* cubic perovskite CaCsF3 (Pm-3m): DFT-PBE average volume per atom 19.3 Å^3/atom
* Si7C (P3m1): DFT-PBEsol average volume per atom 17.5 Å^3/atom
* AlGaN2 (R3m): DFT-r2SCAN average volume per atom 10.9 Å^3/atom
* cubic CaO3Zr, input structure: Cmmm, No. 65: DFT-PBE average volume per atom 14.2 Å^3/atom [observed: volume = 12.99 Å³/atom (diffraction)]